How well do first-principles methods describe Ho2(C2O4)(HPO3)2·4H2O (P-1)?

Volume: calculated: r2SCAN 10.21 Å³/atom | measured: 10.48 Å³/atom (296 K, diffraction)